First-principles data

optB88-vdW predicts that tetragonal Ba3SnO4 [I4/mmm, tetragonal] has a softest optical mode frequency at q = 0 (negative if unstable) of -314.3 cm⁻¹.
HSE12s predicts that rhombohedral Hf2ZnN [R-3m, rhombohedral] has a calculated electronic band gap of 0.0 eV.
DFT-HSE06 gives monoclinic CdMgZnSSe2 [Cc, monoclinic] (+0.75% uniaxial deformation along [010]) a calculated minimum vertical band gap of 2.661 eV.
SCAN+rVV10 gives orthorhombic Zn5STe4 [Imm2, orthorhombic] (remark: doubtful: the cell isn't fully relaxed) an electron band mass of 0.13 m₀.
MACE-MPA-0+D3(BJ) (machine-learned potential) predicts that rhombohedral CO2 [R-3m, rhombohedral] (3 GPa) (remark: without LO-TO splitting) has a maximum zone-center phonon frequency (no LO-TO splitting) of 2344 cm⁻¹. Experimentally, CO2 (alpha-CO2 (cubic), Pa-3) has a highest zone-centre phonon of 2344 cm⁻¹ (film, 65 K, infrared transmission spectroscopy).
DFT-r2SCAN gives orthorhombic CoPd5 [Cmmm, orthorhombic] a volume of 15 Å3/atom.
DFT-r2SCAN gives Mg3ZnO4 [P-6m2] (+1.5% biaxial strain in the (0001) plane, other dimensions held) a strain energy of 4.630 meV/atom and a ⟨σ∥⟩ (tension positive) of 4.589 GPa.
HSE06+BSE predicts that rhombohedral NaRb2TlF6 [R-3, rhombohedral] (-1.5% (0001) biaxial strain) has an Eb (lowest direct exciton) of 2.011 eV, an excitation energy of the lowest-lying bright excitonic state of 4.134 eV and a refractive index at 589 nm including excitonic effects of 1.604.
DFT-PBEsol predicts that tetragonal TiVNi [I4mm, tetragonal] has a bulk resistivity × MFP, directional mean of 8.001 10⁻¹⁶ Ω m², a basal-plane ρλ of 7.788 10⁻¹⁶ Ω m², a ρλ along the c-axis of 8.464 10⁻¹⁶ Ω m², a Poisson's ratio (Hill) of 0.379, a longitudinal sound speed in the polycrystalline material of 5.912 km s⁻¹ and a transverse wave speed cT in a polycrystalline solid of 2.607 km s⁻¹.
DFT (LDA) predicts that tetragonal RbCaH2F [P4/mmm, tetragonal] (+0.8% uniaxial deformation along [100]) has a mean electronic dielectric constant ε∞ of 2.923 and a directionally averaged long-wavelength refractive index of 1.710.
HISS gives tetragonal MgZnHg2S4 [I-42m, tetragonal] a Debye temperature derived from elastic moduli of 238.8 K.
DFT-PBEsol predicts that orthorhombic SrPdFeGe2 [F222, orthorhombic] has an a of 6.004 Å, a lattice parameter b of 6.001 Å, a lattice parameter c of 10.29 Å, a volumetric mass density of 7.076 g/cm3, a mean nearest-neighbour (NN) spacing of 2.611 Å and an average distance from Fe to its 4 nearest neighbors of 2.439 Å.